crystal & symmetry & case & expt. & method & remark & magnetic moment [μB/atom] \\
\hline
cubic perovskite SrFeO3 & Pm-3m & - & saturation moment per atom 0.7 μB (in a saturating field, 4 K, pulsed-field magnetization along [111]) & r²SCAN+rVV10 & - & 0.79 \\
VPt2S2Se4 & P-3m1 & spins alternating (10-10) planes & - & r²SCAN+D3(BJ) & - & 0.00 \\
CoIn2Ni2 & I4mm & - & - & HSE12 & - & 0.52 \\
Al2 Nd1 Ni1 & #63 & uniaxial [001] strain of -1% & - & r2SCAN meta-GGA & - & 0.89 \\
S1 Se1 U1 & #62 & uniaxial [100] strain of +1.5% & S1 Se1 U1 (Pnma): net moment 0.363 μB/atom (at 2 K, by SQUID magnetometry, on a single crystal) & r2SCAN meta-GGA & - & 0.67 \\
Fe1 Mn2 Si2 & #71 & cell parameters taken from FeTi2Si2 & - & DFT (PBEsol) & - & 1.35 \\
NaMoTl2F6 & Fm-3m & - & - & sX-LDA & - & 0.30 \\
Cu1 F2 H4 O2 & #12 & - & - & HSE06 hybrid DFT & - & 0.11 \\
Ga1 Ni1 Pt2 & #123 & - & - & WC & - & 0.00 \\
CoPt5Zn4 & P4/mmm & +1% biaxial strain in the (001) plane & - & DFT (PBEsol) & - & 0.24 \\
Al1 Co1 Mn2 & #216 & (110) biaxial strain, ε = +1.5% & unstrained Al1 Co1 Mn2 (F-43m): saturation moment per atom 0.5 μB (polycrystal, 5 K, SQUID magnetometry) & DFT (PBEsol) & doubtful & 0.50 \\
Fe1 H4 K2 O10 S2 & #2 & - & - & TASK & - & 0.21 \\
Br3 H3 Ti2 & #38 & - & - & r²SCAN+D3(BJ) & - & 0.07 \\
Ag1 I1 Ni2 O6 & #146 & (0001) biaxial strain, ε = +2% & - & HISS & not the ground state & 0.40 \\
Co3 Fe1 Ni4 & #71 & under biaxial strain of +1.6% in the (100) plane, other dimensions fixed & - & r2SCAN meta-GGA & - & 1.40 \\
Co1 Ni1 Ru2 & #123 & - & - & BLYP+SOC & doubtful & 0.28 \\